At the DFT-PBE level, NiFe (C2/m) (+3% strain along [010], no Poisson relaxation) shows a density of states within about 0.2 eV of the Fermi level of 0.968 states/eV per atom, a mean Fermi velocity of 2.667 10⁵ m/s, a spin polarisation near the Fermi level of -65.37 %, a largest spin moment on one atom of 2.678 μB, an energy relative to the unstrained cell of 9.374 meV/atom and a uniaxial stress, positive in tension of 8.290 GPa. Measurements on unstrained NiFe (alloy, Fm-3m) find an ordered moment of 2.6 μB (for Fe, neutron diffuse scattering).
At the DFT-r2SCAN level, GaAl₃Sb₄ (Pmm2) shows a density of states within about 0.2 eV of the Fermi level of 0.512 states/eV per atom.
At the DFT-PBEsol level, LiCaCu4 (Cmmm) (+1.5% biaxial strain in the (100) plane) shows a density of states within about 0.2 eV of the Fermi level of 0.396 states/eV per atom.
At the DFT (LDA) level, Ta₅NbN₃ (Cm) (+2% equibiaxial strain in (001), other strain components zero) shows a density of states within about 0.2 eV of the Fermi level of 0.369 states/eV per atom, an energy relative to the unstrained cell of 21.54 meV/atom and a mean in-plane stress, positive in tension of 12.69 GPa.